Relaxed structures from a DFT study of Cd on Hf's site in HfO2 (Pca21)

They can include metastable forms and reference structures, such as a clean host or a free molecule. Learned potentials proposed many of the starting structures, and made any amorphous part.

A periodic cell (CdHf31O64, charge +2), relaxed in HSE06 with forces of up to 0.11 eV/Å left:
96
Lattice="10.4923 0 0 5.2462 -10.0601 0 5.2462 0 -10.1175" pbc="T T T"
Hf 15.97 -9.01 -10.086
Hf 18.436 -6.15 -10.071
Hf 10.62 -3.839 -10.08
Hf 15.913 -3.803 -10.089
Hf 13.292 -1.183 -10.103
Cd 10.625 -8.934 -10.018
Hf 13.25 -5.936 -9.948
O 14.491 -9.826 -8.862
O 19.664 -9.941 -8.772
O 17.12 -5.184 -8.818
O 11.843 -5.139 -8.767
O 9.232 -4.822 -8.844
O 14.523 -4.778 -8.821
O 6.694 -0.305 -8.771
O 11.853 -0.204 -8.846
O 16.448 -7.861 -8.345
O 8.584 -7.195 -8.328
O 13.838 -7.104 -8.256
O 5.923 -2.849 -8.268
O 11.134 -2.834 -8.266
O 13.78 -2.19 -8.269
O 8.525 -2.102 -8.303
O 11.304 -7.814 -8.246
Hf 18.194 -8.883 -7.58
Hf 10.291 -6.19 -7.553
Hf 7.682 -3.812 -7.552
Hf 10.293 -1.137 -7.556
Hf 12.971 -8.797 -7.543
Hf 15.583 -6.19 -7.538
Hf 12.9 -3.8 -7.489
Hf 4.998 -1.187 -7.531
O 9.073 -9.846 -6.281
O 14.348 -9.826 -6.304
O 6.462 -5.185 -6.3
O 11.684 -5.206 -6.265
O 9.07 -4.814 -6.309
O 14.324 -4.819 -6.307
O 6.469 -0.169 -6.347
O 11.706 -0.168 -6.314
O 7.148 -7.867 -5.778
O 9.779 -7.184 -5.792
O 9.764 -2.144 -5.771
O 12.436 -7.887 -5.719
O 15.045 -7.161 -5.728
O 7.148 -2.83 -5.749
O 12.38 -2.844 -5.722
O 4.509 -2.155 -5.736
Hf 10.664 -8.862 -5.069
Hf 8.031 -6.191 -5.062
Hf 8.042 -1.143 -5.052
Hf 15.909 -8.867 -5.03
Hf 13.274 -6.168 -5.039
Hf 5.413 -3.836 -5.047
Hf 10.631 -3.814 -5.031
Hf 13.262 -1.157 -5.041
O 9.272 -9.867 -3.81
O 14.517 -9.85 -3.788
O 6.65 -5.209 -3.772
O 11.875 -5.206 -3.76
O 9.257 -4.811 -3.786
O 14.492 -4.795 -3.796
O 6.63 -0.182 -3.803
O 11.881 -0.188 -3.787
O 8.627 -7.2 -3.321
O 6.016 -7.88 -3.174
O 11.182 -7.873 -3.242
O 13.842 -7.188 -3.221
O 5.952 -2.886 -3.211
O 11.177 -2.839 -3.199
O 8.577 -2.152 -3.227
O 3.315 -2.139 -3.212
Hf 7.795 -8.927 -2.625
Hf 5.084 -6.151 -2.616
Hf 10.319 -6.149 -2.603
Hf 12.935 -8.893 -2.542
Hf 7.705 -3.823 -2.513
Hf 12.926 -3.823 -2.511
Hf 5.097 -1.175 -2.55
Hf 10.314 -1.112 -2.482
O 9.19 -9.899 -1.306
O 14.253 -9.896 -1.3
O 3.816 -4.863 -1.251
O 6.495 -0.245 -1.257
O 6.413 -5.318 -1.181
O 11.644 -5.243 -1.223
O 9.091 -4.849 -1.247
O 1.365 -0.111 -1.243
O 8.08 -7.741 -0.805
O 9.49 -7.373 -0.751
O 4.531 -7.157 -0.78
O 12.334 -7.849 -0.734
O 1.931 -2.872 -0.69
O 7.181 -2.941 -0.666
O 4.551 -2.175 -0.721
O 9.805 -2.124 -0.688
Hf 2.848 -1.168 -0.055

A periodic cell (CdHf31O64, charge +2), relaxed in DD-RSH-CAM with forces of up to 0.12 eV/Å left:
96
Lattice="10.4923 0 0 5.2462 -10.0601 0 5.2462 0 -10.1175" pbc="T T T"
Hf 15.967 -9 -10.075
Hf 18.427 -6.139 -10.062
Hf 10.619 -3.84 -10.073
Hf 15.908 -3.795 -10.077
Hf 13.283 -1.189 -10.095
Cd 10.587 -8.937 -10.021
Hf 13.252 -5.942 -9.94
O 14.499 -9.836 -8.858
O 19.671 -9.962 -8.757
O 17.134 -5.168 -8.81
O 11.861 -5.127 -8.76
O 9.248 -4.843 -8.847
O 14.538 -4.797 -8.821
O 11.862 -0.186 -8.843
O 6.715 -0.319 -8.749
O 16.459 -7.847 -8.355
O 11.329 -7.81 -8.274
O 8.595 -7.212 -8.349
O 13.854 -7.115 -8.266
O 5.93 -2.839 -8.271
O 11.15 -2.821 -8.283
O 13.791 -2.208 -8.282
O 8.538 -2.121 -8.321
Hf 18.194 -8.879 -7.572
Hf 10.293 -6.2 -7.555
Hf 10.292 -1.142 -7.557
Hf 12.982 -8.777 -7.521
Hf 15.589 -6.192 -7.527
Hf 7.689 -3.805 -7.542
Hf 12.899 -3.801 -7.481
Hf 4.987 -1.196 -7.511
O 9.052 -9.863 -6.27
O 14.336 -9.843 -6.298
O 6.452 -5.175 -6.292
O 11.67 -5.198 -6.259
O 9.062 -4.829 -6.308
O 14.31 -4.833 -6.303
O 6.453 -0.151 -6.342
O 11.689 -0.158 -6.31
O 7.135 -7.855 -5.793
O 9.766 -7.204 -5.813
O 7.134 -2.812 -5.766
O 9.745 -2.159 -5.793
O 12.418 -7.872 -5.733
O 15.027 -7.173 -5.74
O 12.362 -2.832 -5.734
O 4.485 -2.171 -5.744
Hf 10.654 -8.863 -5.055
Hf 8.03 -6.196 -5.057
Hf 15.907 -8.861 -5.025
Hf 13.267 -6.17 -5.026
Hf 5.416 -3.83 -5.045
Hf 10.625 -3.811 -5.019
Hf 13.251 -1.159 -5.026
Hf 8.039 -1.143 -5.042
O 9.275 -9.878 -3.8
O 14.529 -9.857 -3.786
O 6.66 -5.193 -3.769
O 9.267 -4.826 -3.783
O 14.503 -4.804 -3.805
O 6.639 -0.173 -3.795
O 11.887 -0.171 -3.783
O 11.882 -5.196 -3.749
O 11.198 -7.861 -3.255
O 8.643 -7.215 -3.338
O 6.028 -7.858 -3.186
O 13.862 -7.195 -3.217
O 5.962 -2.875 -3.229
O 11.186 -2.825 -3.214
O 3.323 -2.151 -3.219
O 8.591 -2.162 -3.242
Hf 7.8 -8.928 -2.613
Hf 10.323 -6.151 -2.595
Hf 5.091 -6.135 -2.62
Hf 12.935 -8.888 -2.534
Hf 7.711 -3.815 -2.508
Hf 12.93 -3.824 -2.498
Hf 5.103 -1.178 -2.541
Hf 10.322 -1.113 -2.468
O 9.187 -9.906 -1.305
O 14.236 -9.922 -1.302
O 3.8 -4.864 -1.254
O 6.483 -0.227 -1.252
O 6.398 -5.32 -1.17
O 11.629 -5.229 -1.212
O 9.077 -4.857 -1.245
O 1.369 -0.104 -1.228
O 8.101 -7.725 -0.82
O 9.499 -7.371 -0.765
O 4.524 -7.157 -0.795
O 12.339 -7.839 -0.742
O 1.913 -2.857 -0.701
O 7.169 -2.927 -0.684
O 4.546 -2.186 -0.735
O 9.79 -2.14 -0.698
Hf 2.86 -1.175 -0.06
